LaRhGe [Pnma]
functional: LDA
magnetic moment per atom: 0.00 μ_B/atom

chalcopyrite-type CuPN2
functional: r2SCAN
κL,max/κL,min at 300 K (r2SCAN, BTE): 1.29
smallest principal value of the lattice thermal conductivity tensor at 300 K calculated with the r²SCAN functional: 13.20 W m-1 K-1
average relative linewidth ⟨Γ/ω⟩ at 300 K from the r2SCAN phonon Boltzmann equation: 2.4 %
κL along the highest-κ direction at 300 K (r2SCAN, BTE): 16.94 W m-1 K-1
mean free path above which phonons carry half of the heat at 300 K (Boltzmann transport, r²SCAN): 283.9 nm
κL (avg., isotopically pure, 300 K, r2SCAN-BTE): 14.48 W m-1 K-1

BaCu2Se2 [Pnma]
functional: r2SCAN
calculated band gap: 0.99 eV
measured: band gap 1.63 eV (diffuse reflectance)

As1 Os1 P1 [P2/m]
functional: r2SCAN
calculated density: 10.29 g/cm^3
E_compound − E_competing phases: 43 meV per atom
cohesion energy: 5.19 eV atom⁻¹